According to PET-MAD-S 1.6 (machine-learned potential), GaAl (Cm) (under +6.75% shear between [001] and [010]) has an elastic strain energy of 3.407 meV/atom and a shear stress τ of 0.959 GPa.

At the MACE-MPA-0+D3(BJ) (machine-learned potential) level, Sr3Sn2O7 (I4/mmm) shows an atomic volume of 14 Å^3/atom. In experiments on Sr3Sn2O7 (Cmcm), the volume is 14.12 Å³/atom (diffraction).

According to SCAN, NaFeO2 (P41212) (started as P41212) (remark: not the ground state) has a largest single-site spin moment (m_max) of 4.084 Bohr magnetons. In experiments on NaFeO2 (β, Pna21), the ordered moment is 4.2 μB (for Fe, 290 K).

According to r²SCAN, α-trimagnesium diantimonide (ε_biax = -0.75% in the (0001) plane) has an elastic strain energy of 1.064 meV/atom and an average in-plane normal stress (+ tensile, − compressive) of -0.870 GPa.

At the GGA-PBEsol level, magnesium scandium selenide (Fd3̄m) (same cell size and shape as MgSc₂S₄) shows a CBM effective mass of 0.41 m₀.

At the MACE-MPA-0 (machine-learned potential) level, SnSiC₂ (P4̄m2) (under biaxial strain of +3% in the (110) plane, other dimensions fixed) shows an elastic strain energy of 25.09 meV/atom and an average in-plane normal stress (+ tensile, − compressive) of 9.454 GPa.

At the GGA-PBE level, CuCo5O6 (P3m1) (at 8 GPa) shows a near-Fermi-level density of states (DOS, window half-width ≈ 0.4 eV) of 0.980 states/eV per atom, a spin polarisation of the electronic states near the Fermi level of -35.72 % and a largest single-site spin moment (m_max) of 2.383 Bohr magnetons.

According to GGA-PBEsol, Hf₂TiCN₂ (Imm2) has a theoretical band gap of 0.0 eV.

According to DFT-LDA, BN (Fmm2) has an atomic volume of 9 Å^3/atom. In experiments on BN (F-43m), the volume is 5.91 Å³/atom (diffraction).

At the PET-MAD-S 1.6 (machine-learned potential) level, Zr₂Nb₃C₂N₃ (I4mm) shows an elastic stiffness c44 of 101.7 GPa, a Poisson's ratio from the Hill-averaged bulk and shear moduli of 0.262, a longitudinal acoustic velocity (polycrystalline average) of 7.415 km s⁻¹, a shear sound speed (polycrystalline) of 4.209 km s⁻¹ and an elastic Debye temperature θD of 614.8 K.

At the GGA-PBEsol level, Cu3Au-type Pt₃Sn shows a near-Fermi-level density of states (DOS, window half-width ≈ 0.2 eV) of 0.295 states/eV per atom and an average band velocity magnitude at EF of 3.118 10⁵ m/s.

At the AM05 level, HfNb₂N₃ (P4/mmm) shows an atomic volume of 11 Å^3/atom.

At the PET-OMat-S (machine-learned potential) level, Co₄AlSiO₈ (F4̄3m) ([111] axis strained uniaxially by +1.2%) shows an atomic volume of 10 Å^3/atom.

According to GGA-PBE, Sr₂ScTaO₆ (P4/mmm) (under +1.8% shear between [110] and [001]) (remark: doubtful) has a CBM effective mass of 0.45 m₀.

At the GGA-PBEsol level, Mg₃CdZn₂O₆ (Cm) (ε_biax = -2% in the (001) plane) shows an elastic strain energy of 4.780 meV/atom and an average in-plane normal stress (+ tensile, − compressive) of -3.022 GPa.

At the GGA-PBE level, Au (Fm-3m) shows an incompressibility of 141 GPa. Experimentally, Au (Fm-3m) has a bulk modulus of 173 GPa (fcc).

At the Stillinger-Weber (force field) level, Cd₄Zn₃SeTe₆ (R3m) shows a shear modulus (VRH average) of 21.47 GPa, an E_VRH of 56.18 GPa, an elastic stiffness c11 of 83.85 GPa, an elastic stiffness c12 of 35.79 GPa, an elastic stiffness c13 of 30.85 GPa and an elastic stiffness c33 of 77.71 GPa.

At the DFT-LDA level, Cd₂SeTe (P3m1) (under biaxial strain of -1.5% in the (112̄0) plane, other dimensions fixed) shows a mean nearest-neighbour (NN) spacing of 2.627 Å, a shortest center-to-vertex distance in the Te coordination polyhedron of 2.720 Å and a longest Te bond length in the first coordination shell of 2.754 Å.

According to r2SCAN0, BiSbSeTe₂ (Cm) (under biaxial strain of +2% in the (001) plane, other dimensions fixed) has a theoretical band gap of 1.3 eV.

According to SevenNet-l3i5 (machine-learned potential), NbMnFe₄ (P6̄m2) has a ΔEf of -0.1 eV per atom.

At the PET-OMat-S (machine-learned potential) level, neodymium monosulfide (Fm3̄m) (ε_biax = -1% in the (001) plane) shows an elastic strain energy of 3.385 meV/atom and an average in-plane normal stress (+ tensile, − compressive) of -2.348 GPa.

According to r²SCAN, MgTiCo6C2 (P4/mmm) (+2% uniaxial strain along [100]) (remark: doubtful: the average over energy may be far from the value at the Fermi level itself, and can even change the other way) has a near-Fermi-level density of states (DOS, window half-width ≈ 0.2 eV) of 0.436 states/eV per atom.

According to PBE+D3(BJ), NbMoN₂Br₂ (P6̄m2) has an atomic volume of 15 Å^3/atom.

According to GGA-PBE, Ta₃SbO₁₀ (Pmm2) has a ΔEf of -2.4 eV per atom.

At the MACE-MPA-0+D3(BJ) (machine-learned potential) level, ScCu₂InO₄ (P3̄m1) ([11̄00] axis strained uniaxially by -2%) shows an atomic volume of 13 Å^3/atom.

At the GGA-PBEsol level, Mg4PbSi (R3m) shows a theoretical band gap of 0.0 eV.

At the GGA-PBEsol level, face-centered cubic tantalum metal shows an atomic volume of 18 Å^3/atom. When Ta (P-421m) is measured, the volume is 18.44 Å³/atom (295 K, diffraction).

At the RPBE level, antifluorite Rb2S (Fm-3m) shows an atomic volume of 43 Å^3/atom. When it is measured, the volume is 37.31 Å³/atom (diffraction).

According to r²SCAN, a sheet of WSeTe (+1.2% biaxial strain in its plane) (remark: doubtful) has a conduction band minimum below the vacuum level of 4.3 eV.

At the r²SCAN level, Mo₅Ge₃ (I4/mcm) (ε_biax = +1.6% in the (001) plane) shows an atomic volume of 15 Å^3/atom.

According to GGA-PBEsol, GaScAl₂O₆ (R3) (ε_biax = +2% in the (0001) plane) has a lattice strain perpendicular to the (0001) planes of -1.367 %.

At the GGA-PBE level, spinel magnesium gallium oxide (ε_biax = -2% in the (001) plane) shows a CBM effective mass of 0.27 m₀.